{"formula": "Mo", "sg": "P63/mmc", "observed": "Mo (Im-3m): volume 15.57 Å³/atom (diffraction)", "xc": "PBE", "mean atomic volume [Å^3/atom]": 16.1}
{"formula": "Ag₂NiSn", "sg": "#225", "xc": "PBEsol", "mean atomic volume [Å^3/atom]": 16.3}
{"formula": "WMo₂S₆", "sg": "#8", "xc": "PBE+D3(BJ)", "mean atomic volume [Å^3/atom]": 17.2}
{"formula": "orthorhombic tridymite (silicon(IV) oxide)", "sg": "#20", "case": "-0.75% biaxial strain parallel to (001)", "observed": "unstrained SiO2 (C2221): volume 15.08 Å³/atom (diffraction)", "xc": "PBEsol", "mean atomic volume [Å^3/atom]": 15.2}
{"formula": "CdZnTiSe4", "sg": "I-4", "xc": "PBEsol", "mean atomic volume [Å^3/atom]": 25.2}
{"formula": "Si2CGe", "sg": "P-6m2", "case": "at 8 GPa", "xc": "vdW-DF-cx", "mean atomic volume [Å^3/atom]": 14.5}
{"formula": "TiTaC2", "sg": "R-3m", "xc": "PBEsol", "mean atomic volume [Å^3/atom]": 10.4}
{"formula": "CrMnBi₂", "sg": "#58", "xc": "SevenNet-l3i5 (machine-learned potential)", "mean atomic volume [Å^3/atom]": 23.0}
{"formula": "rock-salt vanadium(III) nitride", "sg": "#225", "observed": "volume 8.77 Å³/atom (diffraction)", "xc": "vdW-DF-cx", "mean atomic volume [Å^3/atom]": 8.6}
{"formula": "chalcopyrite zinc tin diphosphide", "sg": "#122", "case": "[001] axis strained uniaxially by +3%", "xc": "PBE+D3(BJ)", "mean atomic volume [Å^3/atom]": 23.1}
{"formula": "Ag10Cu2Sn3Sb", "sg": "Pm", "case": "-0.8% uniaxial strain along [010]", "xc": "r²SCAN", "mean atomic volume [Å^3/atom]": 18.2}
{"formula": "Ag", "sg": "Im-3m", "observed": "Ag (Fm-3m): volume 17.05 Å³/atom (293 K, diffraction)", "xc": "PBEsol", "mean atomic volume [Å^3/atom]": 16.8}
{"formula": "B2 TiRh", "sg": "#221", "observed": "TiRh (P4/mmm): volume 14.95 Å³/atom (diffraction)", "xc": "r2SCAN+rVV10", "mean atomic volume [Å^3/atom]": 14.7}
{"formula": "Li₄CoTeO₆", "sg": "#5", "xc": "PBE+U", "mean atomic volume [Å^3/atom]": 9.6}
{"formula": "ZrTaSi2", "sg": "P4/mmm", "xc": "LDA", "mean atomic volume [Å^3/atom]": 17.3}
{"formula": "In₅GaP₂Sb₄", "sg": "#8", "case": "-2% biaxial strain parallel to (001)", "xc": "PET-MAD-S 1.6+D3(BJ) (machine-learned potential)", "mean atomic volume [Å^3/atom]": 29.4}
{"formula": "ordered Zr₀.₅Ti₀.₅O₂", "sg": "#51", "case": "-3% biaxial strain parallel to (001)", "xc": "rigid-ion Morse (force field)", "mean atomic volume [Å^3/atom]": 12.6}
{"formula": "β-moly disilicide", "sg": "#180", "observed": "MoSi2 (I4/mmm): volume 13.42 Å³/atom (diffraction)", "xc": "WC", "mean atomic volume [Å^3/atom]": 13.4}
{"formula": "ordered ZnSe₀.₅S₀.₅", "sg": "#156", "case": "[11-20] axis strained uniaxially by -2%", "xc": "r2SCAN+D3(BJ)-ATM", "mean atomic volume [Å^3/atom]": 20.7}
{"formula": "Ge₅Si", "sg": "#164", "xc": "SCAN", "mean atomic volume [Å^3/atom]": 22.3}
{"formula": "HfTi6N7", "sg": "C2/m", "case": "-2.4% uniaxial strain along [001]", "xc": "PBE", "mean atomic volume [Å^3/atom]": 9.8}
{"formula": "HfSiC₂", "sg": "#156", "xc": "r²SCAN", "mean atomic volume [Å^3/atom]": 13.1}
{"formula": "ordered In₀.₅Ga₀.₂₅Al₀.₂₅Sb", "sg": "#156", "case": "-1.2% biaxial strain parallel to (11-20)", "xc": "PBE", "mean atomic volume [Å^3/atom]": 32.7}
{"formula": "zinc-blende cadmium(II) telluride", "case": "[111] axis strained uniaxially by -3%", "observed": "unstrained CdTe (F-43m): volume 34.01 Å³/atom (diffraction)", "xc": "PET-MAD-S 1.6 (machine-learned potential)", "mean atomic volume [Å^3/atom]": 34.8}